Calculated properties

Task: estimate the r2SCAN result for TmAcO3 (No. 62).
Answer: enthalpy of formation -3.84 eV atom⁻¹

Task: estimate the r2SCAN result for Ca5Ag2Bi (I4/mcm).
Answer: net magnetization 0.06 μB/atom

Q: What does r2SCAN give for Na2AlSn(PO4)3 (010) (No. 9)?
A: The E_surf is 1.19 J/m2.

Task: estimate the r2SCAN result for the (001) face of Ti3O5 (trititanium pentaoxide) (No. 12).
Answer: E_surf 0.89 J/m2

Q: What does r2SCAN give for Ti2GeN (No. 194)?
A: The mean atomic volume is 12.7 A^3/atom.

Task: estimate the phonons at Γ and the response to a field (r2SCAN) result for InAlSb2 (No. 122).
Answer: εs (AMSET input) 14.0 and ħω_po 24 meV

Q: What does HSE06 give for Ga4Al2O9 (No. 165)?
A: The calculated lowest direct bandgap is 5.73 eV, the calculated fundamental gap including spin–orbit effects is 5.58 eV, the density is 5.72 g/cm^3 and the ΔE vs. competing phases is 27 meV per atom.

In the lab, Sb2TeSe2 (R3m) shows a volume of 28.79 Å³/atom (diffraction).
Q: What does HSE06+D3 give for Sb2TeSe2 (No. 160)?
A: The mean atomic volume is 26.9 A^3/atom.

Task: estimate the TASK result for Hg3BeSe4 (I-42m).
Answer: calculated Eg,dir^TASK − Eg,fund^TASK 0.00 eV

Task: estimate the r2SCAN result for Mg2PbSiP4 (No. 82).
Answer: mean atomic volume 23.5 A^3/atom

Q: What does HSE06 give for Al11O15N (No. 1)?
A: The enthalpy of formation is -2.98 eV atom⁻¹.

Q: What does r2SCAN give for AgMg2InSe4 (No. 31) (temperature: 300)?
A: The κph ∥ c (300 K, BTE, r2SCAN) is 2.15 W m-1 K-1.

Task: estimate the r2SCAN with independent particles and G0W0's gap result for InGa3N4 (No. 31).
Answer: spread of the absorption onset energy E_onset between polarisations 0.06 eV, high-frequency dielectric constant ε∞ in the independent-particle approximation 5.26, photovoltaic efficiency limit for an absorber thickness of 500 nm 11.3 % and linear absorption coefficient at a wavelength of 589 nm 0.00 per μm

Q: What does r2SCAN give for La3CoZn (Pmc21)?
A: The enthalpy of formation is -0.08 eV atom⁻¹.

In the lab, Zr (α (hcp), P63/mmc) shows a mean surface energy of 1.9 J/m².
Q: What does r2SCAN give for α-zirconium (20-21) (No. 194)?
A: The E_surf is 1.79 J/m2.

Task: estimate the r2SCAN result for CaZrSb (No. 129).
Answer: density 5.23 g/cm^3, ΔE vs. competing phases 17 meV per atom, cohesive energy per atom 4.35 eV atom⁻¹ and density of states at the Fermi level 0.27 per eV per atom

Task: estimate the r2SCAN, quasi-harmonic to first order result for Mo2GaC MAX phase.
Answer: direction-averaged linear expansion coefficient αL(300 K) computed with the r2SCAN functional 7.6 10⁻⁶/K, average linear thermal expansion coefficient from 300 to 1000 K calculated with r2SCAN 8.42 10⁻⁶/K, thermodynamic Gruneisen parameter γth at T = 300 K from the r2SCAN meta-GGA 1.68 and r2SCAN thermal pressure coefficient at 300 K 4.49 MPa/K

Q: What does r2SCAN give for TlCuHfS3 (Cmcm)?
A: The bulk modulus B0 is 48 GPa.

Task: estimate the HSE06 result for MgMoF6 (No. 148).
Answer: calculated lowest direct bandgap 2.37 eV

Task: estimate the PBEsol result for TiNbB2 (No. 38).
Answer: logarithmic average phonon frequency ω_log 39.4 meV and λep⟨(ħω)²⟩ 684 meV²

Q: What does HSE06 give for TlBiSe2 (thallium bismuth diselenide) (No. 166)?
A: The calculated E_gap is 0.50 eV.

Q: What does r2SCAN+rVV10 give for wurtz-stannite Li2CdGeS4 (010)?
A: The IP is 6.28 eV.

Q: What does r2SCAN give for BaRhSn4 (201) (No. 51)?
A: The E_surf is 0.34 J/m2.

Task: estimate the r2SCAN+U result for Cu2Sc2O5 (Pna21).
Answer: lowest optical phonon frequency ω_opt(Γ) 84 cm^-1